Simulation summary

According to HSE06, MnNiAc2O6 in #12 has a calculated VBM–CBM gap of 2.39 eV.

At the HSE06 level, Fr2VOF4·H2O in #15 shows a calculated VBM–CBM gap of 4.15 eV.

At the r2SCAN level, CuZnS2 in R3m shows a calculated VBM–CBM gap of 0.00 eV.

According to HSE06, K2PrZrP3O12 in #198 (remark: 4f levels left out) has a calculated VBM–CBM gap of 6.44 eV.

At the HSE06 level, CdMoO6P in #14 shows a calculated VBM–CBM gap of 3.13 eV.

At the HSE06 level, Sr3LaMn4O12 in Im-3m shows a calculated VBM–CBM gap of 0.00 eV.

Experimentally, NiTe2 (P-3m1) has a band gap of 0 eV (a metal, no gap). According to HSE06, NiTe2 in #186 has a calculated VBM–CBM gap of 0.00 eV.

According to HSE06, Bi3ScTi3O12 in Pc has a calculated VBM–CBM gap of 3.82 eV.

According to HSE06, Ga4HgP4Se in #160 has a calculated VBM–CBM gap of 1.64 eV.

At the HSE06 level, Co3Ta2MgSb3 in #9 shows a calculated VBM–CBM gap of 1.48 eV.

According to r2SCAN, NpBa2O5 in #15 has a calculated VBM–CBM gap of 1.94 eV.

At the HSE06 level, ZrNF in R-3m shows a calculated VBM–CBM gap of 3.19 eV.

According to HSE06, Pt8Sr2Ge in #38 has a calculated VBM–CBM gap of 0.00 eV.

At the HSE06 level, RuC4O4I2 in C2/c shows a calculated VBM–CBM gap of 3.35 eV.

According to HSE06, PaHo3Rb3S8 in #166 (remark: 4f levels left out) has a calculated VBM–CBM gap of 1.85 eV.

At the r²SCAN+U level, CuSrF4 in #36 shows a calculated VBM–CBM gap of 2.83 eV.

According to HSE06, VTlRb2Se4 in #121 has a calculated VBM–CBM gap of 2.23 eV.

At the HSE06 level, C13H13N3O2 in #4 shows a calculated VBM–CBM gap of 2.81 eV.

At the HSE06 level, Ni3Li2SbO8 in #148 shows a calculated VBM–CBM gap of 2.30 eV.

According to GW (G₀W₀@r²SCAN), ZrBa6O8 in #225 has a calculated VBM–CBM gap of 4.41 eV.

According to HSE06, Mo2ZnO7 in #4 has a calculated VBM–CBM gap of 4.83 eV.

According to HSE06, ZrCaNa2Se4 in #10 has a calculated VBM–CBM gap of 1.41 eV.

At the HSE06 level, Mg30SnVO32 in P4/mmm shows a calculated VBM–CBM gap of 2.96 eV.

According to HSE06, Na7O6P in #72 has a calculated VBM–CBM gap of 2.97 eV.